crystal; space group; theory; atomic volume [A^3/atom]; experimental value
hexagonal Ba-Ga-Bi compound Ba₅Ga₅Bi; P6̄m2; r2SCAN meta-GGA; 31; -
orthorhombic vanadium tungsten oxide (V₄WO₁₃); Pmm2; DFT (PBEsol); 13; -
monoclinic K₂CuXeO₆; C2/m; r2SCAN meta-GGA; 19; -
K5Se3; I4/m; r2SCAN meta-GGA; 32; -
Y2Mg7S10; P-1; HSE06 hybrid DFT; 20; -
LiMgSn; F-43m; DFT (PBE); 25; -
LiNi3O4; Immm; r2SCAN meta-GGA; 9; -
monoclinic NaLu(SO₄)₂; P2₁/m; r2SCAN meta-GGA; 12; -
ThUN2; R-3m; r2SCAN meta-GGA; 16; -
trigonal silver magnesium telluride (Ag₂MgTe₂); P3̄m1; r2SCAN meta-GGA; 25; -
trigonal magnesium beryllium nitride (MgBe₂N₂); P3̄m1; DFT (PBE); 8; volume = 7.70 Å³/atom (diffraction)
monoclinic TeSe₂; C2/m; r2SCAN+rVV10; 28; -